First-principles data

At the HSE06 hybrid DFT level, Rb2TaSI5 (I4mm) (on the lattice of Rb2TaSBr5) (remark: without LO-TO splitting) shows a highest zone-center phonon frequency of 493 cm⁻¹.
According to HSE06 hybrid DFT, tetragonal NbCoSi (P4/nmm) (remark: without LO-TO splitting) has a highest zone-center phonon frequency of 439 cm⁻¹.
At the HSE06 hybrid DFT level, rhombohedral Ba4N2FCl (R-3m) (remark: without LO-TO splitting) shows a highest zone-center phonon frequency of 432 cm⁻¹.
At the DFT (PBEsol) level, hexagonal HfTi5N6 (P-6m2) (remark: without LO-TO splitting) shows a highest zone-center phonon frequency of 706 cm⁻¹.
According to r2SCAN meta-GGA, ilmenite-type zinc metastannate (R-3) (+1.2% uniaxial strain along [0001]) (remark: without LO-TO splitting) has a highest zone-center phonon frequency of 629 cm⁻¹.
At the PET-MAD-S 1.6 (machine-learned potential) level, tetragonal NbCuRhAl (P4mm) (remark: without LO-TO splitting) shows a highest zone-center phonon frequency of 316 cm⁻¹.
According to r2SCAN meta-GGA, monoclinic Lu4PAsBiSb (P2/m) (on the lattice of Sc4PAsBiSb) (remark: without LO-TO splitting) has a highest zone-center phonon frequency of 307 cm⁻¹.
At the DFT (PBEsol) level, tetragonal LiCa2AlO4 (I-42m) (remark: without LO-TO splitting) shows a highest zone-center phonon frequency of 655 cm⁻¹.
At the r2SCAN+SOC level, hexagonal BaAgSn (P6_3/mmc) (remark: without LO-TO splitting) shows a highest zone-center phonon frequency of 153 cm⁻¹.
At the SevenNet-0 (machine-learned potential) level, tetragonal BaNi2Pb2O7 (I4/mmm) (on the lattice of BaNi2Sn2O7) (remark: without LO-TO splitting) shows a highest zone-center phonon frequency of 640 cm⁻¹.
At the r2SCAN meta-GGA level, MgGeAs2 (I-42d) (remark: without LO-TO splitting) shows a highest zone-center phonon frequency of 293 cm⁻¹.
At the r2SCAN+D3(BJ) level, monoclinic ZrSn2Se6 (C2/m) (remark: without LO-TO splitting) shows a highest zone-center phonon frequency of 253 cm⁻¹.
At the DFT-LDA level, Ba2Ag3Ga (Pmm2) (remark: without LO-TO splitting) shows a highest zone-center phonon frequency of 177 cm⁻¹.
At the HSE06 hybrid DFT level, orthorhombic LaSn (Cmcm) (remark: without LO-TO splitting) shows a highest zone-center phonon frequency of 148 cm⁻¹.
According to HSE06 hybrid DFT, rhombohedral YCuZn4 (R3m) (remark: without LO-TO splitting) has a highest zone-center phonon frequency of 241 cm⁻¹.
At the DFT (PBEsol) level, hexagonal ZrNiAl (P6_3/mmc) (remark: without LO-TO splitting) shows a highest zone-center phonon frequency of 359 cm⁻¹.
At the HISS level, CuSnBi (F-43m) (at 3 GPa) (remark: without LO-TO splitting) shows a highest zone-center phonon frequency of 120 cm⁻¹.
As measured, PdCoO2 (R-3m) has a highest zone-centre phonon of 730 cm⁻¹ (delafossite, single crystal). According to DFT-LDA, delafossite PdCoO2 (R-3m) (remark: without LO-TO splitting) has a highest zone-center phonon frequency of 708 cm⁻¹.
At the HSE06 hybrid DFT level, rhombohedral Ta2V3Mn (R-3m) (on the lattice of Zr2V3Mn) (remark: without LO-TO splitting) shows a highest zone-center phonon frequency of 362 cm⁻¹.
At the DFT (PBEsol) level, rhombohedral BaLa2SnO6 (R3) (remark: without LO-TO splitting) shows a highest zone-center phonon frequency of 555 cm⁻¹.
According to DFT (PBEsol), KLiO (I4/mmm) (remark: without LO-TO splitting) has a highest zone-center phonon frequency of 772 cm⁻¹.
At the DFT (PBEsol) level, tetragonal SrMgAg5 (I-4m2) (-0.75% uniaxial strain along [001]) (remark: without LO-TO splitting) shows a highest zone-center phonon frequency of 278 cm⁻¹.
According to r2SCAN meta-GGA, tetragonal AgNi2VS4 (P-42m) (-1.2% uniaxial strain along [110]) (remark: without LO-TO splitting) has a highest zone-center phonon frequency of 443 cm⁻¹.
According to HISS, NbMo4Si (Amm2) (remark: without LO-TO splitting) has a highest zone-center phonon frequency of 337 cm⁻¹.
According to r2SCAN meta-GGA, orthorhombic HgCu2SiS2Se2 (Fmm2) (remark: without LO-TO splitting) has a highest zone-center phonon frequency of 466 cm⁻¹.
At the r2SCAN meta-GGA level, tetragonal HfSnO4 (I-4m2) (remark: without LO-TO splitting) shows a highest zone-center phonon frequency of 730 cm⁻¹.
At the DFT (PBEsol) level, monoclinic Y6In2GaP3 (C2/m) (-0.5% biaxial strain in the (010) plane) (remark: without LO-TO splitting) shows a highest zone-center phonon frequency of 321 cm⁻¹.
At the rVV10 level, rhombohedral H3SBr (R3m) (remark: without LO-TO splitting) shows a highest zone-center phonon frequency of 2123 cm⁻¹.
Experiment gives unstrained SiC (3-layer polytype, F-43m) a highest zone-centre phonon of 795 cm⁻¹ (Raman). According to HSEsol, trigonal SiC (silicon carbide) (P3m1) (+3% biaxial strain in the (11-20) plane) (remark: without LO-TO splitting) has a highest zone-center phonon frequency of 903 cm⁻¹.
According to r2SCAN meta-GGA, rhombohedral IrNiSn4 (R-3m) (remark: without LO-TO splitting) has a highest zone-center phonon frequency of 182 cm⁻¹.
According to PET-OMAD-S (machine-learned potential), monoclinic Y2Se3 (yttrium(III) selenide) (C2/m) (remark: without LO-TO splitting) has a highest zone-center phonon frequency of 222 cm⁻¹.
At the r2SCAN meta-GGA level, MgZn2O3 (P63mc) (remark: without LO-TO splitting) shows a highest zone-center phonon frequency of 644 cm⁻¹.